Compound, Symmetry, Theory, Remark, Result, experimental value
HfMoN3Zr, P3m1, PET-OMat-S (machine-learned potential), -, formation energy per atom -1.28 eV per atom, -
15R-silicon carbide, -, SevenNet-0 (machine-learned potential), -, volume 10.6 Å3/atom, SiC (P3m1): volume = 10.33 Å³/atom (diffraction)
Ge2TaV, R-3m, PET-OMat-S (machine-learned potential), not the ground state, c44 91.69 GPa; ν_VRH 0.365; longitudinal wave velocity of the polycrystalline aggregate 4.618 km/s; polycrystalline transverse sound velocity 2.130 km/s; Debye temperature (elastic) 277.7 K, -
ClCu3S3Te, R3m, PBEsol, doubtful, ε(0) 13.4, -